DFT results

At the HSE06 level, gamma-Cu₂O₇V₂ shows a clamped-ion dielectric permittivity ε(∞) of 4.45, a refractive index of 2.11, a double refraction of 0.145, a reflectivity below the band gap of 0.127 and an electronic contribution to the polarizability of 17.0 Å³ per formula unit. When Cu2O7V2 (β, C2/c) is measured, the refractive index is 2.055 (at 589 nm). At the HSE06 level, the lithium indium sulfide LiInS₂ (Pna2₁) shows a clamped-ion dielectric permittivity ε(∞) of 4.46, a refractive index of 2.11, a double refraction of 0.040, a reflectivity below the band gap of 0.128 and an electronic contribution to the polarizability of 11.7 Å³ per formula unit. Experiment gives it a refractive index of 2.1645 (at 1064 nm, middle principal value, 293 K). At the HSE06 level, calcite-type AlBO₃ shows a clamped-ion dielectric permittivity ε(∞) of 3.01, a refractive index of 1.73, a double refraction of 0.074, a reflectivity below the band gap of 0.072 and an electronic contribution to the polarizability of 3.79 Å³ per formula unit. At the HSE06 level, the zinc indium gallium oxide ZnInGaO₄ (Cmcm) shows a clamped-ion dielectric permittivity ε(∞) of 3.80, a refractive index of 1.95, a double refraction of 0.048, a reflectivity below the band gap of 0.104 and an electronic contribution to the polarizability of 9.62 Å³ per formula unit. Experimentally, ZnInGaO4 (phase not stated) has an electronic permittivity of 3.6. According to HSE06, the lanthanum magnesium manganese oxide La₂MgMnO₆ (R-3) has a clamped-ion dielectric permittivity ε(∞) of 4.82, a refractive index of 2.20, a double refraction of 0.036, a reflectivity below the band gap of 0.140 and an electronic contribution to the polarizability of 15.6 Å³ per formula unit. At the r2SCAN level, Sr6Mg7H26 (C2/m) (remark: has imaginary modes) shows a clamped-ion dielectric permittivity ε(∞) of 3.95, a refractive index of 1.99, a double refraction of 0.019, a reflectivity below the band gap of 0.109, an electronic contribution to the polarizability of 54.6 Å³ per formula unit and a highest polar LO phonon frequency of 1421 cm^-1. At the HSE06 level, AuGaSe2 (P42/m) shows a clamped-ion dielectric permittivity ε(∞) of 5.26, a refractive index of 2.29, a double refraction of 0.178, a reflectivity below the band gap of 0.154 and an electronic contribution to the polarizability of 16.0 Å³ per formula unit. According to HSE06, the magnesium ruthenium fluoride MgRuF₆ (R-3) has a clamped-ion dielectric permittivity ε(∞) of 2.39, a refractive index of 1.54, a double refraction of 0.012, a reflectivity below the band gap of 0.046 and an electronic contribution to the polarizability of 7.56 Å³ per formula unit. At the HSE06 level, the barium manganese fluoride BaMnF₅ (P2₁2₁2₁) shows a clamped-ion dielectric permittivity ε(∞) of 2.45, a refractive index of 1.57, a double refraction of 0.030, a reflectivity below the band gap of 0.049 and an electronic contribution to the polarizability of 7.76 Å³ per formula unit. At the r2SCAN level, the lithium tantalum oxide Li₃TaO₄ (P2/c) shows a clamped-ion dielectric permittivity ε(∞) of 3.57, an ε_ionic of 13.8, a refractive index of 1.89, a double refraction of 0.048, a reflectivity below the band gap of 0.095 and an electronic contribution to the polarizability of 8.19 Å³ per formula unit. At the r2SCAN level, the potassium neodymium niobium oxide KNd₂NbO₆ (C2/m) shows a clamped-ion dielectric permittivity ε(∞) of 3.87, an ε_ionic of 9.59, a refractive index of 1.97, a double refraction of 0.038, a reflectivity below the band gap of 0.106 and an electronic contribution to the polarizability of 17.7 Å³ per formula unit. According to r2SCAN and r2SCAN+rVV10, the lead oxide Pb₂O₃ (Cmcm) has a clamped-ion dielectric permittivity ε(∞) of 6.71, an ε_ionic of 24.3, a refractive index of 2.59, a double refraction of 0.136, a reflectivity below the band gap of 0.196 and an electronic contribution to the polarizability of 11.8 Å³ per formula unit. At the HSE06 level, the niobium vanadium oxide NbVO₄ (P2₁/c) shows a clamped-ion dielectric permittivity ε(∞) of 5.94, a refractive index of 2.44, a double refraction of 0.069, a reflectivity below the band gap of 0.175 and an electronic contribution to the polarizability of 9.65 Å³ per formula unit. At the r2SCAN and r2SCAN+rVV10 level, PbTe (P63/mmc) shows a clamped-ion dielectric permittivity ε(∞) of 18.0, a refractive index of 4.24, a double refraction of 0.541, a reflectivity below the band gap of 0.383, an electronic contribution to the polarizability of 14.1 Å³ per formula unit and a highest polar LO phonon frequency of 122 cm^-1. In experiments on PbTe (Fm-3m), the electronic permittivity is 32.8 (low temperature) and the refractive index is 5.5 (infrared). In experiments on PbTe (NaCl type, Fm-3m), the zone-centre LO phonon is 114 cm⁻¹ (300 K). At the HSE06 level, ZnGa2Se2S2 (P1) shows a clamped-ion dielectric permittivity ε(∞) of 5.84, a refractive index of 2.42, a double refraction of 0.046, a reflectivity below the band gap of 0.172 and an electronic contribution to the polarizability of 23.3 Å³ per formula unit. According to HSE06, the thallium holmium sulfide TlHoS₂ (R-3m) has a clamped-ion dielectric permittivity ε(∞) of 6.41, a refractive index of 2.53, a double refraction of 0.126, a reflectivity below the band gap of 0.188 and an electronic contribution to the polarizability of 15.6 Å³ per formula unit.